Simulation summary

PBEsol predicts that HfGeO4 (space group I41/a) (+4.5% shear strain between [100] and [001]) has a total energy per atom referenced to zero strain of 5.230 meV atom⁻¹ and a τ_shear of 3.610 GPa. MACE-MPA-0 (machine-learned potential) predicts that rhombohedral YGa₃B₃ (space group R3m) has a formation energy of 0.18 eV per atom. SevenNet-l3i5 (machine-learned potential) gives a sheet of CaCl2 (+1.5% uniaxial strain in its plane, at right angles to a shortest lattice vector) a total energy per atom referenced to zero strain of 0.772 meV atom⁻¹ and a uniaxial stress (tension positive) of 0.332 N/m. PBE0@PBE predicts that monoclinic Pb₄Zn₂SeTe₅ (space group Pm) ([100] axis strained uniaxially by -1%) has a calculated direct gap E_g,dir of 2.077 eV. MACE-MPA-0 (machine-learned potential) gives orthorhombic HfZrNb₂O₈ (space group Pmm2) ((001) biaxial strain, ε = +0.75%) a volume per atom of 11.4 Å³ per atom. PBE gives monoclinic NaLi₂Bi₃S₆ (space group C2/m) ((010) biaxial strain, ε = +1.5%) (remark: doubtful) a direction-averaged hole mass m_h (harmonic mean) of 1.056 m0. PBE+U predicts that tetragonal AuVF₆ (space group P4₂/mcm) has a volume per atom of 14.2 Å³ per atom. TPSS predicts that orthorhombic Ca₂OF₂ (space group Cmmm) (remark: doubtful) has a direction-averaged hole mass m_h (harmonic mean) of 2.690 m0. PW91 gives monoclinic Pt₄SiGe₃ (space group Pm) a D(E) averaged from about 0.2 eV below to about 0.2 eV above E_F of 0.243 states/eV per atom. PBEsol predicts that tetragonal PbGeTi₂O₆ (space group P4/mmm) (pressure: 5 GPa) has a volume per atom of 11.4 Å³ per atom. PBEsol predicts that cubic Y₃GaP₄ (space group Pm3̄m) (lattice parameters set to Y₃InP₄ values) (remark: doubtful) has a D(E) averaged from about 0.2 eV below to about 0.2 eV above E_F of 0.298 states/eV per atom. PBEsol gives orthorhombic GaAl₂N₃ (space group Cmc2₁) ((001) biaxial strain, ε = -2.4%) (remark: without LO-TO splitting) a highest-frequency Γ mode without LO–TO splitting of 821 cm^-1. WC gives 2H-gallium(III) antimonide a calculated band gap of 0.00 eV. As measured, GaSb (P63mc) has a band gap of 0.84 eV (nanostructure, monochromated valence EELS onset). PBE predicts that 57R-carborundum (space group R3m) has a formation energy of -0.27 eV per atom. In the lab, SiC (F-43m) shows a formation enthalpy of -73.1 kJ/mol (give or take 0.033, at 298 K). EAM (force field) predicts that tetragonal FeCo₂Ni (space group P4mm) has a volume per atom of 11.2 Å³ per atom. PBEsol predicts that a sheet of CuO (-1.2% uniaxial strain in its plane, at right angles to a shortest lattice vector) has a calculated band gap of 0.00 eV. LDA predicts that hexagonal CoPd₃ (space group P6₃/mmc) has a net magnetic moment μ of 0.77 μB per atom. When CoPd3 (phase not stated) is measured, the saturation moment per atom is 0.84 μB. r²SCAN+rVV10 predicts that orthorhombic Sn₂BiTaO₆ (space group Pmm2) (remark: doubtful: it includes the strain energy of another functional's geometry) has a formation energy of -1.82 eV per atom. AM05 gives orthorhombic Cs₂AgTaS₄ (space group Fddd) a direction-averaged hole mass m_h (harmonic mean) of 1.695 m0. SCAN predicts that rhombohedral ScBi₂AlO₆ (space group R3) has a formation energy of -2.43 eV per atom. LDA predicts that stannite copper cobalt tin sulphide has a D(E) averaged from about 0.2 eV below to about 0.2 eV above E_F of 0.679 states/eV per atom, a spin polarization ratio near the Fermi energy of -21.57 % and a highest spin magnetic moment among all atomic sites of 1.121 μ_B. PBE+U gives double perovskite barium gadolinium tantalum oxide (space group I4/m) a volume per atom of 15.7 Å³ per atom. rSCAN predicts that cubic TiRuTe (space group F4̄3m) ((111) biaxial strain, ε = +1.5%) has a calculated band gap of 0.87 eV. PBE predicts that tetragonal titanium orthosilicate (TiSiO₄) (space group I4₁md) (pressure: 3 GPa) has a ΔV/V_0 of -1.290 %. PBE predicts that tetragonal ZrCoSi₂ (space group P4/mmm) has a softest optical mode frequency at q = 0 (negative if unstable) of -80.05 cm^-1. PBE predicts that InGa2Al2As5 (space group Cm) has a direction-averaged hole mass m_h (harmonic mean) of 0.102 m0. PBE predicts that hexagonal In₂GaAlO₆ (space group P6̄m2) ([0001] axis strained uniaxially by -0.8%) (remark: doubtful) has a direction-averaged hole mass m_h (harmonic mean) of 1.886 m0. revTPSS gives α-titanium (space group P6₃/mmc) ((0001) biaxial strain, ε = +1.6%) a volume per atom of 17.3 Å³ per atom. As measured, unstrained Ti (P63/mmc) has a volume of 17.64 Å³/atom (diffraction). PBEsol predicts that monoclinic aluminum orthoniobate (AlNbO₄) (space group P2₁/c) has a volume per atom of 9.4 Å³ per atom. PBE predicts that orthorhombic IrCoSi₂ (space group Pmn2₁) has a volume per atom of 13.1 Å³ per atom. PBEsol gives ZrTi3Si4 (space group Pm) (+3.6% biaxial strain in the (001) plane) a D(E) averaged from about 0.2 eV below to about 0.2 eV above E_F of 0.329 states/eV per atom, a total energy per atom referenced to zero strain of 32.65 meV atom⁻¹ and a mean biaxial stress (tension positive) of 9.222 GPa. PBEsol gives Hg2Cd2O3Se (space group P4/mmm) (remark: without LO-TO splitting) a highest-frequency Γ mode without LO–TO splitting of 548 cm^-1.